First-principles data

## Ti4CrGe3 (space group I4/mcm), (101) surface, 6.6 Å film
PET-OMat-S (machine-learned potential) results
surface energy: 1.77 J/m2

## trigonal Ga2LaSi2 (space group P-3m1), As replacing Si, substitution level 1/18
vdW-DF3-opt2 results
density of states within about 0.4 eV of the Fermi level: 0.395 states/eV per atom

## Ta7Mo (space group P-1), V substituting for Ta (next to 4 Mo and 4 Ta), 1 in 28
r2SCAN results
substitution energy: 0.39 eV

## tetragonal MnSc2Si2Ti(001) (space group P-4m2), slab thickness = 21.1 Å
LDA results
remark: doubtful: it includes the strain energy of another functional's geometry
surface energy: 1.28 J/m2

## Sc3Au2Al3Zn (space group Cm)
optB86b-vdW results
remark: doubtful: it includes the strain energy of another functional's geometry
energy of mixing from Sc3Au2Zn4 and Sc3Au2Al4 in the C2/m structure: -11.26 meV/atom

## hexagonal HfZr2(10-10) (space group P6/mmm), slab thickness = 8.6 Å
BLYP results
work function: 3.08 eV

## tetragonal ordered Ta0.5Nb0.5C(101) (space group I41/amd), slab thickness = 11.9 Å
optB88-vdW results
density of states within about 0.2 eV of the Fermi level: 0.322 states/eV per atom

## monoclinic O3W (space group P21/c), Pb replacing W (site 2 of 2), substitution level 1/8
PBEsol results
lattice constant a: 7.661 Å
lattice constant b: 7.671 Å
lattice constant c: 10.81 Å
mean distance from the doped site to its 6 nearest neighbours: 2.109 Å
change in volume per atom: 3.043 %

## Y6AsN2S2 (space group C2/m), Ti substituting for Y (site 1 of 2), 1 in 24
PBEsol results
substitution energy: 1.44 eV

## Mo7WCr (space group Fmm2)
PET-OMat-S (machine-learned potential) results
bulk modulus: 249 GPa

## monoclinic CaN4NaTa2 (space group P2/m)
PET-MAD-S 1.6 (machine-learned potential) results
volume: 11.9 Å³/atom

## trigonal Ba2MgSn6(11-20) (space group P-3m1), slab thickness = 10.4 Å
PBEsol results
surface energy: 0.59 J/m2

## AlAuNiZr, (10-10) thin film, thickness of about 11 Å, with substitution of the outermost Au by Pd
OFR2 results
density of states within about 0.2 eV of the Fermi level: 0.702 states/eV per atom

## SrCaPt8B2 (space group P6/mmm)
r2SCAN+SOC results
energy of formation: -0.69 eV/atom

## In7GaSe4S4 (space group P1), neutral Se interstitial, 32-atom cell, from the pure elements
rVV10 results
defect formation energy: 1.24 eV

## tetragonal AlPt5Sn (space group P4/mmm), neutral H interstitial defect, 28-atom host supercell
r2SCAN results
largest shift of a host atom: 0.208 Å

## KNbO3 (space group Amm2), Ga substituting for Nb, 1 in 6
SevenNet-0 (machine-learned potential) results
substitution energy: 6.73 eV

## rhombohedral HgSTe4Zn4(11-20) (space group R3m), slab thickness = 8.5 Å
LDA results
electron affinity: 3.93 eV

## monoclinic Ag4SSe3Te4Y4 (space group Pm)
r2SCAN results
volume: 26.9 Å³/atom

## rhombohedral CrKS2 (space group R3m)
r2SCAN+rVV10 results
largest spin moment on one atom: 2.953 μB
experiment: CrKS2 (R-3m): ordered moment = 3.04 μB (for Cr, by neutron scattering)

## tetragonal HfSe(100) (space group I41md), slab thickness = 5.3 Å
HSE06 results
calculated band gap: 0.00 eV

## tetragonal In2Ir2Sr (space group I4/mmm), Al replacing In, substitution level 1/10
r2SCAN+SOC results
remark: doubtful: it includes the strain energy of another functional's geometry
substitution energy: -0.59 eV

## rhombohedral CoF6Sn(10-10) (space group R-3), slab thickness = 7.6 Å
PBEsol results
surface energy: 0.64 J/m2

## rhombohedral Al4CdSSb4(11-20) (space group R3m), slab thickness = 4.3 Å
HSE06 results
calculated band gap: 2.26 eV